Simulation summary

At the HSE06 level, RbK2TbCl6 [#146] (remark: 4f levels left out) shows a calculated minimum direct energy gap of 6.67 eV.
At the r2SCAN+rVV10, averaged at 300 K level, RbCu3S2 [#12] shows an average effective mass of holes of 0.82 mₑ.
At the r2SCAN level, CsCl-type ScPt shows a density ρ of 11.24 g/cm3, an energy relative to competing phases of 13 meV per atom and a N(E_F) of 0.55 per eV per atom.
Experimentally, Cd2P3I (Cc) has a band gap of 1.83 eV. At the HSE06 level, Cd2P3I [#15] shows a calculated minimum direct energy gap of 2.32 eV, a density ρ of 5.08 g/cm3 and an energy relative to competing phases of 21 meV per atom.